Simulation summary

With r²SCAN, we obtain for Li3SbS3 in R3c, rhombohedral an enthalpy of formation of -1.09 eV/atom.

Calculations on Li3Fe13Co4 in I4/mcm with r²SCAN yield an enthalpy of formation of 0.22 eV/atom.

Calculations on ScRu2 in Fd-3m with r²SCAN yield an enthalpy of formation of -0.36 eV/atom.

With r²SCAN, we obtain for Sr2CoH5 in P4/nmm an ε_∞ (r2SCAN) of 8.99.

With HSE, we obtain for Cs3LiSn4 in Cmcm a calculated minimum direct band gap of 0.56 eV.

Calculations on perovskite SrCoO3 with r²SCAN yield a cell volume per atom of 11.0 Å³/atom. In the lab, it shows a volume of 11.23 Å³/atom (diffraction).

With r²SCAN, we obtain for EuTa2O6 in Pnma an enthalpy of formation of -3.28 eV/atom.

With r²SCAN, we obtain for Ca4Ru8B7 in Pm, monoclinic a net magnetic moment μ of 0.00 μB/atom.

With r2SCAN+U, we obtain for PbMnO3 in R3, rhombohedral an enthalpy of formation of -1.51 eV/atom.

Calculations on Sm3O4Br in Cmcm, orthorhombic with GGA-PBE yield an enthalpy of formation of -3.23 eV/atom.

Calculations on Cs2HfS3 in Cmcm, orthorhombic with r2SCANh yield a cell volume per atom of 33.6 Å³/atom.

Calculations on MnOsSi in Pnma, orthorhombic with r²SCAN yield a volumetric mass density of 10.63 g/cc, an energy relative to the most stable decomposition products of -37 meV/atom, an E_coh per atom of 5.73 eV/atom and a D(E_F) of 0.37 per eV per atom.

With r2SCAN+rVV10, we obtain for KTcBr5 in C2/m, monoclinic (remark: the magnetic order is undecided) a net magnetic moment μ of 0.43 μB/atom.

With rev-vdW-DF2, we obtain for CsTaCl6 in C2/c, monoclinic a reaction energy for hydrolysis to HCl of -0.22 eV per H₂O.

With r²SCAN, we obtain for zinc blende CuCl in F-43m, cubic a volumetric mass density of 4.28 g/cc and an E_coh per atom of 3.15 eV/atom. In the lab, it shows a density of 4.139 g/cm³ (sphalerite, 298 K, X-ray density) and a cohesive energy of 143 kcal/mol, or 3.1 eV per atom (four-coordinate structure).

Calculations on MgCoNiGa in P4/nmm, tetragonal with r²SCAN yield a net magnetic moment μ of 0.00 μB/atom.